demicheleite-(I) (BiSI)
functional: vdW-DF3-opt2
formation energy: -0.5 eV per atom
lab value: formation enthalpy -120 kJ/mol (at 298 K, by electromotive force measurements)

TaIr3 (P63/mmc), no spin
functional: PBE
formation energy: -0.7 eV per atom

AgSbO3 (Fd-3m)
functional: r²SCAN+rVV10
formation energy: -1.2 eV per atom

Mg2RhPb (Fm-3m)
functional: r²SCAN
formation energy: -0.1 eV per atom

SiP2 (P-42m)
functional: r²SCAN+rVV10
formation energy: 0.0 eV per atom

CsPb₂BiF₈ (#164)
functional: HSE06
formation energy: -2.5 eV per atom

MgMnVTe₃ (#187)
functional: r²SCAN+rVV10
formation energy: -0.7 eV per atom

NiV₂O₆ (#15)
functional: r²SCAN+U
formation energy: -2.1 eV per atom

Ba₅Fe₁₁O₂₀(BO₃) (#1)
functional: r²SCAN
formation energy: -2.2 eV per atom

Na₂FeTeO₆ (#15)
functional: r²SCAN
formation energy: -1.5 eV per atom

LiMgPtSb (F-43m)
functional: PBE
formation energy: -0.5 eV per atom

Li6AlMoO7F (F-43m)
functional: r²SCAN
formation energy: -2.3 eV per atom

BaLaMnO₄ (#123)
functional: r²SCAN
formation energy: -3.0 eV per atom

Rb₆AlSb₃ (#11)
functional: r²SCAN+rVV10
formation energy: -0.6 eV per atom

Sc₄NiSb₄ (#2)
functional: r²SCAN
formation energy: -1.0 eV per atom

GdSeF (#129)
functional: r²SCAN
formation energy: -3.2 eV per atom

Na₅Pd₃Pb₄ (#189)
functional: r²SCAN
formation energy: -0.3 eV per atom

ZnBe4S5 (P3m1)
functional: HSE06
formation energy: -1.1 eV per atom

LiCo₃O₆ (#12)
functional: r²SCAN+U
formation energy: -1.2 eV per atom

Cs₂K₂BeP₂ (#166)
functional: r²SCAN+rVV10
formation energy: -0.5 eV per atom

Cs₂Na₂PbTe₄ (#132)
functional: r²SCAN
formation energy: -0.9 eV per atom

Sr₂Au₃Cd₁₄ (#166)
functional: r²SCAN
formation energy: -0.3 eV per atom

CaVHO2 (I4/mcm)
functional: HSE06
formation energy: -2.3 eV per atom

HfGeTe₃ (#148)
functional: r²SCAN+rVV10
formation energy: -0.5 eV per atom

NiAs-type BaO (P63/mmc)
functional: r²SCAN
formation energy: -2.8 eV per atom
lab value: BaO (NaCl type, Fm-3m): formation enthalpy -553.5 kJ/mol (298 K)

MnFe2TcO6 (Pc)
functional: r²SCAN+U
formation energy: -1.7 eV per atom

Na₅VO₄(SO₄) (#31)
functional: r²SCAN
formation energy: -2.1 eV per atom

TiPtBe₂ (#225)
functional: r²SCAN
formation energy: -0.6 eV per atom

AgTa₂F₁₂ (#2)
functional: r²SCAN+rVV10
formation energy: -3.1 eV per atom

La₄NiMn₃O₁₂ (#148)
functional: r²SCAN+U
formation energy: -2.9 eV per atom

Ti(HF₂)F₂ (#12)
functional: r²SCAN
formation energy: -3.0 eV per atom

OsAsTe (F-43m)
functional: r²SCAN
formation energy: -0.1 eV per atom